Relaxed structures from a DFT study of Re on Zr's site in ZrSiO4 (I41/amd)

They can include metastable forms and reference structures, such as a clean host or a free molecule. Learned potentials proposed many of the starting structures, and made any amorphous part.

A periodic cell (O64ReSi16Zr15, charge -3), relaxed in r2SCAN with forces of up to 0.29 eV/Å left:
96
Lattice="6.6226 -6.6226 5.988 6.6226 6.6226 5.988 -6.6226 -6.6226 5.988" pbc="T T T"
O -1.23 -1.653 2.699
O 1.226 -1.646 2.701
Si -0.003 -1.651 3.758
Zr 3.321 1.677 3.765
O 3.307 -2.872 4.185
O 3.315 -0.427 4.184
O 0.001 -2.88 4.81
O -0.006 -0.422 4.81
Zr -0.003 -4.979 5.257
Si 3.309 -1.649 5.266
O -4.513 -4.985 5.683
O -2.084 -4.953 5.699
O 2.081 -4.955 5.696
O 4.508 -4.973 5.682
O 2.079 1.649 5.698
O 4.507 1.685 5.682
Re 6.621 -1.651 6.117
O 2.061 -1.647 6.302
O 4.481 -1.651 6.362
Si -3.311 -4.96 6.762
Si 3.306 -4.958 6.762
Zr -0.004 -1.648 6.755
Si 3.305 1.659 6.761
Zr 6.622 4.971 6.782
O 0 -3.734 7.139
O 6.625 -3.709 7.133
O 6.613 0.411 7.131
O -0.005 -6.162 7.225
O 6.617 -6.181 7.243
O 6.623 2.879 7.243
O -3.301 -6.18 7.833
O 3.302 -6.181 7.831
O -3.328 -3.748 7.833
O 3.319 -3.748 7.835
O 3.326 0.448 7.834
O 3.294 2.881 7.831
Si 6.621 -4.878 8.235
Zr 3.399 -1.651 8.243
Si 6.62 1.578 8.238
Zr -3.28 -8.274 8.269
Zr 3.277 -8.273 8.275
Si -0.002 -4.911 8.261
O -1.214 -8.279 8.695
O 1.211 -8.264 8.695
O -1.227 -1.653 8.68
O 1.222 -1.65 8.678
O 5.299 -1.655 8.896
O 7.944 -1.644 8.899
O 5.402 -4.909 9.33
O 7.839 -4.914 9.331
O -1.254 -4.806 9.278
O 1.25 -4.814 9.279
O 5.401 1.613 9.331
O 7.841 1.605 9.33
Si -0.002 -1.65 9.746
Zr 9.944 1.644 9.75
Zr 3.3 -4.943 9.756
Si 6.62 -1.65 9.783
Zr 3.295 1.644 9.756
Si -0.001 -8.272 9.86
O 3.305 -9.497 10.173
O 3.312 -7.049 10.173
O 3.268 -2.884 10.219
O 9.967 -2.883 10.216
O 3.273 -0.418 10.215
O 9.974 -0.415 10.219
O 0.016 -9.827 10.514
O -0.015 -6.716 10.516
O 0 -2.847 10.846
O -0.005 -0.453 10.848
O 6.624 -2.87 10.893
O 6.617 -0.432 10.895
Zr 6.616 -4.946 11.247
Zr 0 -11.613 11.27
Si 3.309 -8.273 11.253
Zr -0.003 -4.931 11.268
Si 3.3 -1.65 11.262
Si 9.94 -1.65 11.26
O 2.109 -4.951 11.671
O 4.537 -4.964 11.685
O 2.136 -8.268 12.347
O 4.556 -8.277 12.291
O 11.147 -1.653 12.349
O 2.092 -1.647 12.348
O 4.524 -1.65 12.335
O 8.718 -1.648 12.335
Si 3.312 -4.964 12.75
Zr 6.618 -1.65 12.807
O 6.615 -6.189 13.127
O 6.626 -3.759 13.213
O 3.302 -6.176 13.822
O 3.314 -3.742 13.819
Zr 3.221 -8.271 14.229
Si 6.619 -5.012 14.248
O 5.371 -5.104 15.27
O 7.871 -5.118 15.265

A periodic cell (O64ReSi16Zr15, charge -3), relaxed in r2SCAN with forces of up to 0.29 eV/Å left:
96
Lattice="6.6226 -6.6226 5.988 6.6226 6.6226 5.988 -6.6226 -6.6226 5.988" pbc="T T T"
O -1.234 -1.665 2.703
O 1.222 -1.678 2.678
Si 0.006 -1.662 3.748
Zr 3.345 1.667 3.749
O 3.22 -0.441 4.133
O 3.339 -2.874 4.178
O 0.014 -2.882 4.818
O 0.011 -0.437 4.812
Si 3.322 -1.632 5.238
Zr 0.012 -4.982 5.259
O -4.5 -5.001 5.658
O 2.098 -4.987 5.685
O 4.523 -4.98 5.673
O -2.076 -4.922 5.688
O 2.097 1.645 5.686
O 4.524 1.675 5.678
Re 6.687 -1.359 6.067
O 2.098 -1.661 6.305
O 4.533 -1.573 6.303
Si -3.304 -4.957 6.748
Si 3.319 -4.969 6.75
Zr 6.629 4.933 6.732
Zr 0.018 -1.665 6.761
Si 3.32 1.664 6.75
O 0.096 -3.754 7.149
O 6.681 -3.781 7.117
O -0.057 -6.181 7.187
O 6.62 -6.229 7.215
O 6.638 0.458 7.212
O 6.619 2.909 7.239
O -3.27 -6.186 7.805
O 3.331 -6.187 7.82
O 3.306 -3.753 7.819
O -3.362 -3.742 7.811
O 3.323 0.458 7.832
O 3.302 2.886 7.823
Zr -3.293 -8.282 8.231
Si -0.008 -4.947 8.25
Si 6.643 -4.941 8.22
Zr 3.402 -1.645 8.221
Zr 3.302 -8.269 8.251
Si 6.634 1.658 8.261
O -1.212 -8.434 8.561
O 1.205 -8.198 8.645
O -1.203 -1.687 8.666
O 1.238 -1.658 8.662
O 5.303 -1.674 8.849
O 7.945 -1.632 8.833
O -1.272 -4.749 9.219
O 1.217 -5.057 9.313
O 7.854 -4.965 9.321
O 5.416 -4.941 9.31
O 5.411 1.658 9.343
O 7.855 1.656 9.343
Si -0.025 -8.255 9.743
Zr 3.315 -4.955 9.742
Si 0.019 -1.695 9.749
Si 6.63 -1.655 9.727
Zr 3.309 1.651 9.747
Zr 9.959 1.651 9.746
O 3.273 -9.487 10.166
O 3.356 -7.051 10.162
O 3.251 -2.894 10.181
O 9.951 -2.887 10.198
O 3.278 -0.421 10.177
O 9.991 -0.423 10.194
O -0.716 -6.864 10.392
O -0.075 -9.664 10.626
O 0.059 -2.902 10.834
O 6.642 -2.878 10.836
O -0.003 -0.462 10.816
O 6.621 -0.434 10.839
Si 3.32 -8.265 11.244
Zr 6.648 -4.959 11.221
Si 3.295 -1.656 11.221
Si 9.947 -1.655 11.242
Zr 0.008 -11.579 11.278
Zr 0.019 -5.177 11.275
O 2.137 -4.973 11.656
O 4.561 -4.96 11.672
O 4.569 -8.304 12.282
O 2.15 -8.217 12.348
O 4.529 -1.666 12.268
O 11.151 -1.666 12.331
O 2.107 -1.639 12.326
O 8.724 -1.64 12.312
Si 3.333 -4.972 12.737
Zr 6.616 -1.668 12.729
O 6.634 -6.199 13.143
O 6.672 -3.775 13.159
O 3.342 -6.176 13.82
O 3.305 -3.749 13.803
Zr 3.251 -8.278 14.236
Si 6.637 -4.994 14.233
O 5.395 -5.03 15.267
O 7.865 -5.021 15.284

A periodic cell (O64ReSi16Zr15, charge -3), relaxed in r2SCAN with forces of up to 0.32 eV/Å left:
96
Lattice="6.6226 -6.6226 5.988 6.6226 6.6226 5.988 -6.6226 -6.6226 5.988" pbc="T T T"
O -1.23 -1.65 2.695
O 1.23 -1.649 2.696
Si 0 -1.65 3.747
Zr 3.33 1.673 3.739
O 3.363 -2.869 4.161
O 3.364 -0.431 4.162
O 0 -2.878 4.805
O 0 -0.423 4.805
Zr 0 -4.993 5.22
Si 3.396 -1.651 5.257
O -2.092 -4.971 5.662
O 2.093 -4.97 5.661
O -4.525 -4.949 5.659
O 4.526 -4.949 5.658
O 2.092 1.672 5.659
O 4.525 1.651 5.659
O 2.093 -1.651 6.25
O 4.565 -1.653 6.36
Si -3.314 -4.964 6.731
Si 3.315 -4.964 6.731
Zr -0.001 -1.647 6.71
Si 3.312 1.665 6.73
Zr 6.624 4.972 6.741
O 0.001 -6.175 7.146
O 6.624 -3.79 7.13
O 0.001 -3.744 7.132
O 6.623 0.489 7.133
O 6.624 -6.209 7.189
O 6.623 2.908 7.191
Re 6.623 -1.652 7.377
O -3.319 -6.19 7.796
O 3.318 -6.19 7.795
O -3.296 -3.762 7.811
O 3.296 -3.762 7.811
O 3.291 0.463 7.809
O 3.318 2.89 7.795
Zr -3.294 -8.274 8.232
Zr 3.295 -8.273 8.237
Si 0 -4.952 8.22
Si 6.624 -4.961 8.227
Zr 3.284 -1.65 8.21
Si 6.623 1.661 8.229
O -1.219 -8.272 8.587
O 1.22 -8.272 8.586
O -1.197 -1.651 8.634
O 1.197 -1.651 8.634
O 5.068 -1.63 8.964
O 8.178 -1.631 8.965
O 5.4 -4.96 9.307
O 7.846 -4.96 9.308
O -1.234 -4.92 9.263
O 1.235 -4.92 9.263
O 5.398 1.659 9.308
O 7.847 1.66 9.309
Si 6.623 -1.648 9.623
Si 0.001 -8.272 9.697
Zr 3.296 -4.949 9.728
Si 0 -1.65 9.735
Zr 3.292 1.65 9.728
Zr 9.953 1.649 9.726
O 3.261 -9.493 10.15
O 3.259 -7.052 10.151
O 3.166 -2.898 10.2
O 10.08 -2.899 10.2
O 3.157 -0.399 10.203
O 10.089 -0.399 10.203
O 0 -9.593 10.584
O 0 -6.949 10.582
O 0 -2.873 10.803
O 6.623 -2.862 10.784
O 0 -0.426 10.803
O 6.624 -0.436 10.789
Zr 0.001 -11.493 11.236
Si 3.228 -8.273 11.243
Zr 0 -5.05 11.237
Zr 6.621 -4.931 11.209
Si 3.261 -1.649 11.221
Si 9.985 -1.65 11.22
O 2.097 -4.971 11.647
O 4.531 -4.95 11.648
O 4.53 -8.274 12.237
O 2.059 -8.276 12.347
O 2.084 -1.653 12.341
O 11.161 -1.653 12.342
O 4.515 -1.648 12.255
O 8.732 -1.649 12.256
Si 3.31 -4.957 12.718
Zr 6.622 -1.65 12.663
O 6.623 -6.178 13.12
O 6.623 -3.746 13.132
O 3.331 -6.16 13.797
O 3.304 -3.733 13.784
Zr 3.34 -8.271 14.197
Si 6.623 -4.969 14.206
O 5.39 -4.999 15.251
O 7.856 -4.999 15.25

A periodic cell (O64ReSi16Zr15, atomic moments summing to 2.9 μB), relaxed in r2SCAN with forces of up to 0.21 eV/Å left:
96
Lattice="6.6226 -6.6226 5.988 6.6226 6.6226 5.988 -6.6226 -6.6226 5.988" pbc="T T T"
O -1.231 -1.655 2.684
O 1.216 -1.655 2.669
Si -0.004 -1.65 3.742
Zr 3.306 1.667 3.738
O 3.346 -2.871 4.178
O 3.316 -0.427 4.179
O 0 -2.869 4.817
O 0.001 -0.423 4.801
Zr -0.004 -4.968 5.238
Si 3.327 -1.648 5.246
O -4.529 -4.98 5.659
O -2.092 -4.955 5.662
O 2.087 -4.967 5.662
O 4.528 -4.961 5.662
O 4.539 1.64 5.667
O 2.094 1.663 5.66
O 2.11 -1.66 6.321
O 4.54 -1.627 6.358
Si -3.314 -4.963 6.736
Si 3.31 -4.964 6.734
Zr -0.02 -1.655 6.723
Re 6.527 -1.551 6.737
Si 3.315 1.654 6.737
Zr 6.621 4.989 6.75
O 0.005 -6.176 7.145
O 6.604 -3.653 7.071
O 6.597 0.431 7.117
O 6.624 -6.126 7.17
O -0.004 -3.739 7.169
O 6.627 2.862 7.153
O -3.322 -6.184 7.81
O 3.318 -6.182 7.814
O -3.297 -3.748 7.814
O 3.305 -3.741 7.807
O 3.327 0.429 7.805
O 3.308 2.876 7.814
Zr -3.308 -8.272 8.238
Zr 3.299 -8.275 8.243
Si 0.002 -4.97 8.228
Si 6.618 -4.858 8.194
Si 6.617 1.645 8.228
Zr 3.305 -1.655 8.255
O -1.225 -8.221 8.645
O 1.216 -8.243 8.626
O 5.504 -1.697 8.613
O -1.196 -1.65 8.642
O 1.229 -1.651 8.66
O 7.987 -1.646 8.856
O -1.21 -5.005 9.313
O 1.217 -4.979 9.308
O 5.402 -4.903 9.283
O 7.836 -4.88 9.282
O 7.84 1.629 9.295
O 5.397 1.655 9.296
Si 0.003 -8.332 9.703
Zr 3.317 -4.973 9.73
Si 0.007 -1.661 9.732
Zr 9.945 1.647 9.731
Zr 3.302 1.662 9.734
Si 6.675 -1.658 9.758
O 3.227 -9.489 10.178
O 3.253 -7.056 10.178
O 3.32 -2.873 10.154
O 10.024 -2.887 10.183
O 3.349 -0.443 10.15
O 10.009 -0.424 10.182
O -0.015 -9.648 10.596
O 0 -2.887 10.8
O 6.59 -2.87 10.837
O -0.001 -0.458 10.823
O 6.57 -0.429 10.815
O 0.041 -7.166 10.855
Zr -0.003 -11.598 11.199
Zr 0.002 -4.96 11.208
Zr 6.622 -4.953 11.217
Si 3.315 -1.655 11.233
Si 9.963 -1.654 11.236
Si 3.208 -8.271 11.265
O 4.528 -4.97 11.646
O 2.087 -4.958 11.655
O 4.474 -8.279 12.291
O 4.522 -1.66 12.315
O 8.719 -1.653 12.282
O 11.163 -1.654 12.332
O 2.086 -1.65 12.295
O 2.001 -8.257 12.388
Si 3.311 -4.965 12.727
Zr 6.619 -1.65 12.726
O 6.624 -6.194 13.115
O 6.62 -3.75 13.169
O 3.305 -6.183 13.798
O 3.314 -3.741 13.799
Zr 3.323 -8.274 14.247
Si 6.623 -4.995 14.213
O 7.858 -5.057 15.264
O 5.391 -5.05 15.265

A periodic cell (O64ReSi16Zr15, atomic moments summing to 2.9 μB), relaxed in r2SCAN with forces of up to 0.20 eV/Å left:
96
Lattice="6.6226 -6.6226 5.988 6.6226 6.6226 5.988 -6.6226 -6.6226 5.988" pbc="T T T"
O -1.222 -1.658 2.683
O 1.222 -1.658 2.683
Si 0 -1.663 3.752
Zr 3.322 1.655 3.751
O 3.338 -2.884 4.189
O 3.368 -0.445 4.191
O 0 -2.891 4.809
O 0 -0.443 4.826
Zr 0 -4.983 5.239
Si 3.367 -1.666 5.268
O -4.539 -4.965 5.674
O -2.094 -4.97 5.667
O 2.094 -4.97 5.667
O 4.538 -4.965 5.675
O 2.09 1.647 5.67
O 4.528 1.658 5.668
O 2.129 -1.656 6.322
O 4.58 -1.688 6.38
Si -3.313 -4.97 6.745
Si 3.313 -4.97 6.745
Re 6.624 -1.773 6.706
Zr 0.001 -1.663 6.736
Si 3.312 1.65 6.743
Zr 6.622 4.941 6.761
O 0 -3.744 7.136
O 6.623 -3.741 7.121
O 6.623 0.332 7.083
O 0 -6.189 7.194
O 6.623 -6.17 7.159
O 6.623 2.81 7.178
O -3.308 -6.193 7.818
O 3.307 -6.193 7.819
O -3.324 -3.751 7.817
O 3.324 -3.75 7.817
O 3.299 0.432 7.819
O 3.319 2.87 7.82
Zr -3.305 -8.284 8.249
Zr 3.304 -8.285 8.246
Si 6.623 -4.954 8.235
Si 0 -4.941 8.235
Si 6.623 1.539 8.202
Zr 3.317 -1.66 8.265
O -1.22 -8.332 8.645
O 1.22 -8.332 8.646
O -1.215 -1.662 8.66
O 1.215 -1.662 8.66
O 5.377 -1.643 8.733
O 7.866 -1.642 8.731
O 5.401 -4.952 9.302
O 7.844 -4.952 9.302
O -1.232 -4.88 9.288
O 1.232 -4.88 9.288
O 5.407 1.578 9.291
O 7.839 1.578 9.291
Si 0 -8.217 9.706
Zr 3.299 -4.967 9.739
Si 0 -1.654 9.737
Zr 3.321 1.649 9.736
Zr 9.926 1.649 9.737
Si 6.622 -1.655 9.759
O 3.285 -9.506 10.176
O 3.256 -7.068 10.178
O 3.301 -2.88 10.175
O 9.944 -2.879 10.174
O 3.277 -0.432 10.179
O 9.968 -0.433 10.178
O 0 -6.904 10.601
O 0 -2.854 10.832
O 6.622 -2.884 10.825
O 0 -0.431 10.81
O 6.623 -0.444 10.847
O 0 -9.381 10.872
Zr 0 -11.613 11.214
Zr 0 -4.954 11.213
Zr 6.624 -4.967 11.233
Si 3.3 -1.658 11.244
Si 9.945 -1.658 11.244
Si 3.257 -8.289 11.256
O 2.095 -4.965 11.656
O 4.534 -4.975 11.659
O 4.494 -8.279 12.31
O 2.083 -1.662 12.32
O 4.523 -1.658 12.31
O 8.722 -1.657 12.309
O 11.163 -1.661 12.319
O 2.044 -8.311 12.367
Si 3.312 -4.972 12.731
Zr 6.624 -1.664 12.727
O 6.623 -3.76 13.142
O 6.623 -6.196 13.166
O 3.323 -6.191 13.807
O 3.304 -3.753 13.808
Si 6.623 -4.965 14.224
Zr 3.306 -8.284 14.253
O 5.41 -4.94 15.309
O 7.835 -4.94 15.309

A periodic cell (O168ReSi42Zr41, charge +3), relaxed in r2SCAN:
252
Lattice="-13.2452 0 5.988 -6.6226 -13.2452 0 3.3113 3.3113 14.9701" pbc="T T T"
O -4.726 -8.278 0.301
Si -3.323 -4.978 0.747
O -6.622 -12.684 1.143
O -6.623 -10.176 1.197
O -9.933 -12.795 1.825
O -3.344 -6.215 1.807
O -3.311 -3.761 1.822
Zr -3.31 -1.655 2.239
Si -6.622 -11.515 2.257
Si -6.622 -5.041 2.256
O -7.779 -8.278 2.536
O -5.472 -8.278 2.535
O -5.408 -1.681 2.66
O -1.213 -1.63 2.659
O -12.022 -11.573 3.319
O -7.848 -11.524 3.297
O -5.396 -11.521 3.298
O -7.848 -5.033 3.297
O -5.396 -5.031 3.296
Zr -9.943 -11.601 3.748
Si -6.625 -8.278 3.727
Zr -9.943 -4.955 3.746
Zr -3.297 -4.955 3.743
Si -6.623 -1.669 3.741
O -9.911 -9.485 4.16
O -9.912 -7.07 4.159
O -3.336 -7.071 4.158
O -9.931 -2.874 4.167
O -3.31 -2.872 4.158
O -3.312 -0.437 4.159
O -13.281 -9.498 4.826
O -6.624 -9.496 4.771
O -13.282 -7.069 4.825
O -6.624 -7.059 4.77
O -6.623 -2.895 4.805
O -6.623 -0.446 4.808
O 0.003 -0.414 4.803
Zr -13.248 -11.602 5.244
Zr -13.249 -4.969 5.243
Zr -6.621 -4.961 5.249
Si -9.935 -1.653 5.242
Si -3.31 -1.655 5.237
Zr -6.62 -11.595 5.25
Si -9.929 -8.277 5.254
O -17.805 -11.559 5.677
O -15.354 -11.588 5.658
O -11.153 -11.579 5.66
O -8.715 -11.587 5.654
O -11.153 -4.977 5.661
O -8.714 -4.969 5.655
O -4.529 -4.968 5.651
O -2.091 -4.971 5.654
O -15.463 -8.277 6.342
O -11.163 -8.277 6.304
O -8.705 -8.276 6.313
O -4.543 -8.279 6.31
O -8.715 -1.653 6.313
O -4.532 -1.658 6.307
O -2.09 -1.652 6.307
O -11.16 -1.643 6.31
Si -16.568 -11.578 6.737
Si -9.933 -11.585 6.735
Zr -13.241 -8.28 6.727
Si -9.932 -4.967 6.735
Si -3.309 -4.967 6.729
Zr -6.621 -1.655 6.741
Zr -6.621 -8.279 6.754
Zr -13.242 -1.665 6.753
O -6.621 -10.368 7.149
O -6.614 -6.187 7.15
O -13.258 -10.362 7.159
O -13.258 -6.188 7.158
O -6.616 -3.751 7.159
O -13.247 -3.744 7.163
O -6.624 0.441 7.155
O 0.002 0.441 7.159
O -9.928 -10.363 7.806
O -16.589 -10.34 7.794
O -9.928 -6.187 7.807
O -3.312 -6.186 7.805
O -3.309 -3.751 7.805
O -9.935 -3.745 7.804
O -3.309 0.44 7.806
O -9.937 0.453 7.814
Si -13.245 -11.585 8.232
Si -6.621 -11.586 8.233
Zr -9.927 -8.276 8.244
Zr -3.304 -8.281 8.233
Si -13.244 -4.968 8.234
Si -6.618 -4.97 8.232
Zr -9.926 -1.655 8.231
Zr -3.309 -1.651 8.223
Zr -16.477 -8.279 8.285
O -12.021 -8.274 8.645
O -12.03 -1.628 8.644
O -14.445 -8.276 8.662
O -7.832 -8.274 8.661
O -5.398 -8.272 8.661
O -7.839 -1.653 8.658
O -5.399 -1.658 8.656
O -1.218 -1.66 8.657
O -14.469 -11.575 9.301
O -12.027 -11.586 9.305
O -14.469 -4.978 9.301
O -12.026 -4.966 9.306
O -7.837 -4.972 9.304
O -5.4 -4.973 9.314
O -1.217 1.664 9.306
O 1.222 1.661 9.305
Zr -16.543 -11.603 9.735
Zr -9.933 -11.584 9.725
Si -13.217 -8.274 9.739
Si -6.615 -8.275 9.737
Zr -9.934 -4.964 9.725
Zr -3.311 -4.965 9.709
Si -6.618 -1.654 9.73
Si 0.001 -1.658 9.73
Si -13.242 -1.642 9.729
O -16.579 -9.486 10.146
O -9.934 -2.874 10.149
O -9.932 -9.492 10.156
O -9.929 -7.055 10.156
O -3.308 -7.046 10.156
O -3.31 -2.89 10.154
O -9.938 -0.435 10.155
O -3.309 -0.437 10.155
O -13.235 -9.495 10.805
O -6.611 -9.493 10.812
O -13.235 -7.053 10.805
O -6.615 -7.056 10.815
O -13.244 -2.864 10.797
O -6.617 -2.875 10.809
O -6.616 -0.436 10.806
O -0.005 -0.441 10.807
Zr -13.239 -11.586 11.227
Si -16.562 -8.278 11.24
Si -9.931 -8.273 11.23
Si -3.308 -8.271 11.215
Zr -13.235 -4.96 11.229
Zr -6.628 -4.965 11.217
Si -9.936 -1.658 11.227
Si -3.311 -1.663 11.211
Zr 0.002 1.656 11.222
O -17.773 -11.587 11.644
O -15.335 -11.585 11.648
O -11.139 -4.963 11.656
O -8.691 -4.963 11.66
O -4.531 -4.967 11.696
O -2.095 -4.968 11.697
O 2.091 1.644 11.652
O -4.526 1.664 11.652
O -2.086 1.666 11.653
O -15.337 -8.278 12.298
O -11.145 -8.271 12.309
O -8.709 -8.272 12.304
O -4.516 -8.253 12.31
O -11.151 -1.658 12.304
O -8.713 -1.661 12.299
O -4.518 -1.68 12.307
O -2.103 -1.681 12.307
Si -16.554 -11.588 12.723
Zr -13.236 -8.278 12.729
Zr -6.632 -8.289 12.725
Si -9.917 -4.963 12.723
Si -3.314 -4.967 12.74
Zr -13.243 -1.654 12.727
Zr -6.635 -1.643 12.72
Zr 0.012 -1.644 12.719
Si -3.306 1.684 12.718
O -13.246 -6.185 13.149
O -13.247 -3.745 13.147
O -13.24 -10.372 13.151
O -6.608 -10.367 13.157
O -6.556 -6.192 13.172
O -6.556 -3.74 13.17
O -6.606 0.431 13.153
O -0.011 0.432 13.156
O -16.557 -10.369 13.797
O -9.927 -10.364 13.812
O -9.902 -6.177 13.808
O -9.903 -3.752 13.808
O -9.929 0.437 13.796
O -3.308 0.456 13.795
O -3.312 -6.12 13.932
O -3.313 -3.815 13.932
Zr -3.31 -8.36 14.171
Zr -9.93 -8.276 14.224
Si -13.243 -4.966 14.218
Si -6.548 -4.966 14.211
Zr -9.932 -1.65 14.222
Zr -3.312 -1.574 14.169
Si -6.616 1.654 14.223
Si 0.002 1.655 14.225
O -14.461 -8.275 14.648
O -7.824 -8.272 14.644
O -12.021 -1.661 14.649
O -7.824 -1.662 14.64
O -12.018 -8.271 14.653
O -5.372 -8.245 14.662
O -5.372 -1.689 14.66
O -1.249 -1.688 14.658
O -14.458 -4.967 15.305
O -12.019 -4.967 15.29
O -7.718 -4.967 15.327
O -5.21 -4.967 15.272
O -5.393 1.643 15.296
O -1.22 1.647 15.298
O -7.834 1.651 15.298
O 1.224 1.664 15.298
Si -13.241 -8.278 15.721
Si -6.61 -8.266 15.72
Zr -9.942 -4.966 15.699
Re -3.313 -4.967 15.719
Si -6.611 -1.67 15.718
Zr -9.932 1.649 15.714
Zr -3.31 1.665 15.734
O -16.552 -9.497 16.147
O -9.927 -9.502 16.149
O -9.921 -7.053 16.144
O -9.921 -2.89 16.144
O -3.311 -0.56 16.113
O -9.928 -0.446 16.142
O -3.311 -3.069 16.166
O -13.245 -9.498 16.795
O -13.246 -7.059 16.801
O -6.59 -7.03 16.781
O -13.247 -2.877 16.798
O -6.59 -2.907 16.778
O -6.619 -0.456 16.797
Si -9.93 -8.275 17.216
Zr -13.248 -4.967 17.206
Si -9.93 -1.666 17.213
Zr -6.626 1.65 17.21
Zr -6.708 -4.967 17.27
O -11.181 -4.971 17.64
O -8.713 1.643 17.641
O -4.526 1.63 17.63
O -8.745 -4.971 17.65
O -15.346 -8.255 18.297
O -11.15 -8.274 18.289
O -11.15 -1.666 18.288
O -8.711 -1.679 18.289
Zr -13.232 -8.291 18.709
Si -9.976 -4.973 18.721
Si -9.935 1.626 18.706
O -6.631 2.877 19.137
O -13.313 -6.192 19.158
O -13.312 -3.741 19.157
O -9.935 0.426 19.796
O -9.934 2.854 19.783
Si -13.322 -4.966 20.198
O -12.042 -1.661 20.628
